Formula & Symmetry & Case & Functional & Result & measured \\
\hline
HfNbN$_2$ & #57 & - & r2SCAN meta-GGA & cell parameter a 6.113 Å; b-axis length 5.288 Å; unit-cell edge length c 5.509 Å; mass per unit volume 11.17 g/cm³; mean nearest-neighbour distance 2.217 Å; shortest nearest-neighbor distance 2.205 Å & - \\
Ca3V2O8 & C2/m & Ir substituting for Ca (site 1 of 2), 1 in 12 & HSE06 hybrid DFT & cell parameter a 10.19 Å; b-axis length 5.506 Å; unit-cell edge length c 6.572 Å; ΔV$_{atom}$/V$_{atom}$ 0.394 % & - \\
Ta2Mo & C2/m & - & r2SCAN meta-GGA & cell parameter a 9.842 Å; b-axis length 4.530 Å; unit-cell edge length c 5.612 Å & - \\
Mg$_2$GeO$_4$ & #141 & titanium-on-magnesium substitution (Ti$_\text{Mg}$), 1 out of 8 & r2SCAN meta-GGA & cell parameter a 5.869 Å; unit-cell edge length c 8.306 Å; average distance from the dopant site to its 6 nearest neighbors 2.085 Å; ΔV$_{atom}$/V$_{atom}$ 2.179 % & - \\
Hf$_3$Te$_2$ & #139 & sodium-on-hafnium substitution (Na$_\text{Hf}$) (13-fold site), 1 out of 15 & r2SCAN+D3(BJ) & cell parameter a 3.718 Å; unit-cell edge length c 18.16 Å; average distance from the dopant site to its 13 nearest neighbors 3.347 Å; ΔV$_{atom}$/V$_{atom}$ 1.865 % & - \\
VW$_3$Cr$_4$ & #123 & - & r2SCAN meta-GGA & cell parameter a 2.991 Å; unit-cell edge length c 11.90 Å; mass per unit volume 12.64 g/cm³; mean nearest-neighbour distance 2.578 Å; shortest nearest-neighbor distance 2.557 Å & - \\
LaTaGe & P4/nmm & - & r2SCAN meta-GGA & cell parameter a 4.078 Å; unit-cell edge length c 8.448 Å; mass per unit volume 9.276 g/cm³; mean nearest-neighbour distance 2.866 Å; shortest nearest-neighbor distance 2.754 Å & - \\
Mg$_8$LaZn$_4$ & #12 & lithium-on-magnesium substitution (Li$_\text{Mg}$) (12-fold site), 1 out of 16 & r2SCAN meta-GGA & cell parameter a 11.19 Å; b-axis length 9.798 Å; unit-cell edge length c 5.446 Å; average distance from the dopant site to its 12 nearest neighbors 3.011 Å; ΔV$_{atom}$/V$_{atom}$ -0.793 % & - \\
Ba$_3$YSb$_3$ & #15 & calcium-on-barium substitution (Ca$_\text{Ba}$) (4-fold site), 1 out of 12 & r2SCAN meta-GGA & cell parameter a 10.65 Å; b-axis length 13.69 Å; unit-cell edge length c 8.590 Å; average distance from the dopant site to its 4 nearest neighbors 3.336 Å; ΔV$_{atom}$/V$_{atom}$ -1.418 % & - \\
GeSb$_4$Se$_4$ & #164 & aluminum-on-germanium substitution (Al$_\text{Ge}$), 1 out of 4 & r2SCAN+rVV10 & cell parameter a 4.080 Å; unit-cell edge length c 16.82 Å; ΔV$_{atom}$/V$_{atom}$ -0.614 % & - \\
ZrTe & P-6m2 & - & r2SCAN meta-GGA & cell parameter a 3.806 Å; unit-cell edge length c 3.869 Å; mass per unit volume 7.486 g/cm³; mean nearest-neighbour distance 2.928 Å; average distance d$_{avg}$ from Te to the 6 nearest atoms 2.928 Å & a = 3.76, c = 3.86 Å (powder) \\
Ta$_3$Mn & #123 & - & r2SCAN meta-GGA & cell parameter a 3.125 Å; unit-cell edge length c 6.618 Å; mass per unit volume 15.36 g/cm³; mean nearest-neighbour distance 2.717 Å; shortest nearest-neighbor distance 2.671 Å & - \\
CeNi$_2$Si$_2$ & #139 & - & r2SCAN meta-GGA & cell parameter a 4.017 Å; unit-cell edge length c 9.470 Å & a = 4.036, c = 9.576 Å (polycrystal, Guinier powder X-ray diffraction) \\
AgInTe$_2$ & #122 & rhenium-on-silver substitution (Re$_\text{Ag}$), 1 out of 10 & r2SCAN meta-GGA & cell parameter a 6.499 Å; unit-cell edge length c 12.90 Å; average distance from the dopant site to its 4 nearest neighbors 2.585 Å; ΔV$_{atom}$/V$_{atom}$ -0.110 % & - \\
TlSe-type In$_{0.5}$Ga$_{0.5}$Se & - & tin-on-gallium substitution (Sn$_\text{Ga}$), 1 out of 8 & r2SCAN meta-GGA & cell parameter a 8.342 Å; unit-cell edge length c 6.173 Å; average distance from the dopant site to its 4 nearest neighbors 2.541 Å; ΔV$_{atom}$/V$_{atom}$ 3.921 % & - \\
CdHg$_3$Zn$_4$Te$_8$ & #25 & aluminum-on-mercury substitution (Al$_\text{Hg}$) (site 2 of 2), 1 out of 6 & r2SCAN meta-GGA & cell parameter a 4.476 Å; b-axis length 8.990 Å; unit-cell edge length c 12.67 Å; average distance from the dopant site to its 4 nearest neighbors 2.663 Å; ΔV$_{atom}$/V$_{atom}$ -0.093 % & - \\
Ag2GeTe3 & Cc & - & r2SCAN meta-GGA & cell parameter a 7.615 Å; b-axis length 13.54 Å; unit-cell edge length c 7.635 Å; mass per unit volume 5.936 g/cm³; mean nearest-neighbour distance 2.658 Å; β (conventional cell) 107.5 ° & - \\
RuNi6Zn & P4/mmm & - & r2SCAN meta-GGA & cell parameter a 3.543 Å; unit-cell edge length c 7.070 Å & - \\
CaNi$_4$B & #191 & aluminum-on-boron substitution (Al$_\text{B}$), 1 out of 6 & r2SCAN meta-GGA & cell parameter a 5.003 Å; unit-cell edge length c 6.917 Å; average distance from the dopant site to its 6 nearest neighbors 2.261 Å; ΔV$_{atom}$/V$_{atom}$ 2.438 % & - \\
LaCu$_2$SnSb & #67 & - & r2SCAN meta-GGA & cell parameter a 6.317 Å; b-axis length 6.327 Å; unit-cell edge length c 10.77 Å & - \\
ordered In0.2Ga0.2Al0.6Sb & Imm2 & - & r2SCAN meta-GGA & cell parameter a 4.415 Å; b-axis length 4.416 Å; unit-cell edge length c 31.20 Å & - \\
NbW$_2$S$_3$Se$_3$ & #156 & - & r2SCAN+rVV10 & cell parameter a 3.289 Å; unit-cell edge length c 19.00 Å & - \\
K$_2$FeC$_4$O$_4$ & #70 & manganese-on-iron substitution (Mn$_\text{Fe}$), 1 out of 4 & HSE06 hybrid DFT & cell parameter a 5.584 Å; b-axis length 11.52 Å; unit-cell edge length c 23.62 Å; average distance from the dopant site to its 4 nearest neighbors 1.759 Å; ΔV$_{atom}$/V$_{atom}$ 0.315 % & - \\
Ga$_2$NbPO$_8$ & #81 & - & HSE06 hybrid DFT & cell parameter a 5.326 Å; unit-cell edge length c 7.988 Å; mass per unit volume 2.867 g/cm³; mean nearest-neighbour distance 1.694 Å; average distance d$_{avg}$ from Nb to the 4 nearest atoms 1.822 Å & - \\